Computed values

[PET-OMat-S (machine-learned potential)] TlCuS2 (P-4m2): ΔHf = -0.23 eV atom⁻¹; vs observed: TlCuS2 (I-42d): formation enthalpy -98.61 kJ/mol (298 K, EMF with liquid electrolyte)
[AM05] La2RuFeSi4 (Amm2) (remark: doubtful: it includes the strain energy of another functional's geometry): ΔHf = -0.76 eV atom⁻¹
[revTPSS] Ge2Bi2Te5, 2D form: hole effective mass (harmonic mean over directions) = 0.558 mₑ
[PET-OMat-S (machine-learned potential)] C11b AlCr2 (I4/mmm), uniaxially strained by +1.5% along [001]: cell volume per atom = 12.9 Å^3/atom
[PET-OMAD-S (machine-learned potential)] Ga7P2Bi4Sb (R3m): polycrystalline shear modulus in the Voigt-Reuss-Hill approximation = 21.41 GPa, Young's modulus (Voigt–Reuss–Hill average) = 55.94 GPa, c11 = 78.07 GPa, c12 = 33.69 GPa, c13 = 29.24 GPa, c33 = 93.53 GPa
[Stillinger-Weber (force field)] ZnCd2Se2Te (I-4m2): c44 = 27.52 GPa, ν (Hill average) = 0.300, isotropic aggregate VP = 3.820 km/s, S-wave velocity of the polycrystalline material = 2.042 km/s, elastic-constant Debye temperature TD = 224.2 K
[rev-vdW-DF2] Mo5NbTi (Fmm2): calculated band gap = 0.00 eV
[BEEF-vdW] strontium metatantalate (C2/m), (100)-plane biaxial strain: +1.5%: strain energy = 3.591 meV/atom, average in-plane stress (tensile positive) = 2.688 GPa
[DFT-PBEsol] Ga6ScY (P4/mmm): cell volume per atom = 17.6 Å^3/atom
[DFT-HSE06] ordered AgCNTe0.75S0.25 (Pm): calculated minimum direct band gap = 2.631 eV, median of the optical transition energies = 6.367 eV
[PET-OMat-S+D3(BJ) (machine-learned potential)] Mg3Cd4S6Se (R3m): polycrystalline shear modulus in the Voigt-Reuss-Hill approximation = 16.67 GPa, Young's modulus (Voigt–Reuss–Hill average) = 45.55 GPa, c11 = 84.61 GPa, c12 = 45.43 GPa, c13 = 40.32 GPa, c33 = 90.14 GPa
[DFT-HSE06] Cd2Zn5Te7 (R3m), +1% biaxial strain in the (0001) plane, other dimensions held: calculated band gap = 1.73 eV